Ag$_{2}$GeS$_{3}$ [Cc]
functional: SevenNet-0 (machine-learned potential)
shear modulus (Hill average): 9.51 GPa
Young's modulus (Hill average): 26.60 GPa
Poisson's ratio (Hill average): 0.398
longitudinal speed of sound in a polycrystal: 3.478 km/s
transverse speed of sound in a polycrystal: 1.432 km/s
elastic Debye temperature: 169.8 K

Pb$_{3}$ZnTe$_{4}$ [Cmmm]
functional: WC
remark: doubtful: it includes the strain energy of another functional's geometry
energy of formation: -0.28 eV/atom

MgO [Fm$\bar{3}$m]
functional: DFT-LDA
volume: 9.2 Å³/atom
measured: volume 9.34 Å³/atom (300 K, diffraction)

Pb$_{3}$HfZr$_{2}$O$_{9}$ [Cmmm]
functional: SevenNet-l3i5 (machine-learned potential)
lowest optical phonon at the zone centre (negative if imaginary): -124.1 cm⁻¹

Fe2NiZn [P4/mmm]
functional: r2SCAN meta-GGA
net moment: 1.51 μB/atom

MgCd$_{5}$S$_{6}$ [Cm]
functional: DFT (PBE)
mean distance from the Cd site to its 4 nearest neighbours: 2.563 Å

Cs$_{2}$SnBr$_{4}$Cl$_{2}$ [I4/mmm]
functional: DFT (PBEsol)
shear modulus (Hill average): 6.13 GPa
Young's modulus (Hill average): 15.48 GPa
elastic constant C11: 20.56 GPa
elastic constant C12: 4.69 GPa
elastic constant C13: 7.61 GPa

Li$_{2}$MnF$_{4}$ [Cmmm]
functional: MACE-MPA-0 (machine-learned potential)
shear modulus (Hill average): 26.62 GPa
Young's modulus (Hill average): 70.50 GPa

Au$_{2}$PbPSb [Amm2]
functional: SevenNet-0 (machine-learned potential)
lowest optical phonon at the zone centre (negative if imaginary): -39.16 cm⁻¹

TiMoN$_{2}$ [P$\bar{6}$], ε_[11$\bar{2}$0] = +1%, uniaxial
functional: DFT-LDA
remark: doubtful
density of states within about 0.4 eV of the Fermi level: 0.244 states/eV per atom

LaScAl$_{2}$O$_{6}$ [P4/mmm], under 10 GPa pressure
functional: DFT (PBE)
change in volume: -4.518 %

BaNiSTe [Pmm2]
functional: r2SCAN meta-GGA
density of states within about 0.2 eV of the Fermi level: 0.544 states/eV per atom

Ba2TiSnO6 [P4/mmm]
functional: DFT (PBEsol)
mean electron mass: 0.40 m_e

MnZn [Pm$\bar{3}$m]
functional: DFT (PBEsol)
lattice constant a: 2.936 Å
density: 7.892 g/cm³
mean distance to the nearest neighbour: 2.543 Å
measured: a = 3.07 Å (diffraction)

Ge5OSe4 [I4/mmm]
functional: DFT (PBEsol)
energy of formation: -0.25 eV/atom

Pb3ZrSn2O9 [Cmmm]
functional: r2SCAN+rVV10
remark: doubtful: it includes the strain energy of another functional's geometry
energy of formation: -2.04 eV/atom

Cd$_{4}$S$_{3}$Se [Amm2], ε_[010] = -1.5%, uniaxial
functional: HSE06 hybrid DFT
computed smallest direct gap: 1.815 eV

ZnTe [P6$_{4}$22], (0001) in-plane biaxial strain of +0.75%
functional: MACE-MPA-0 (machine-learned potential)
remark: without LO-TO splitting
top optical phonon: 177 cm-1
measured: unstrained ZnTe (zinc blende, F-43m): highest zone-centre phonon 177 cm⁻¹ (single crystal, 300 K, off-resonance Raman)

Al$_{4}$P$_{3}$Sb [Cm]
functional: DFT (PBEsol)
computed band gap: 0.58 eV

wurtzite BeO [P6$_{3}$mc], ε_[0001] = +0.8%, uniaxial
functional: HSE06@PBE
computed band gap: 9.46 eV
measured: unstrained BeO (P63mc): band gap 10.6 eV

GaAlP$_{2}$ [P3m1], ε_[11$\bar{2}$0] = +1.5%, uniaxial
functional: DFT (PBE)
mean transverse strain: -0.342 %

Rb2CaZnF6 [P4/mmm]
functional: DFT-LDA
remark: doubtful: it includes the strain energy of another functional's geometry
energy of formation: -3.18 eV/atom

Ti$_{5}$NbC$_{3}$N$_{3}$ [P3m1], ε_[1$\bar{1}$00] = -2%, uniaxial
functional: MACE-MPA-0 (machine-learned potential)
volume: 9.9 Å³/atom

CdCu$_{3}$O$_{4}$ [Pm], (001) in-plane biaxial strain of +2.4%
functional: r2SCAN meta-GGA
remark: doubtful: it includes the strain energy of another functional's geometry
energy relative to the unstrained cell: 3.273 meV/atom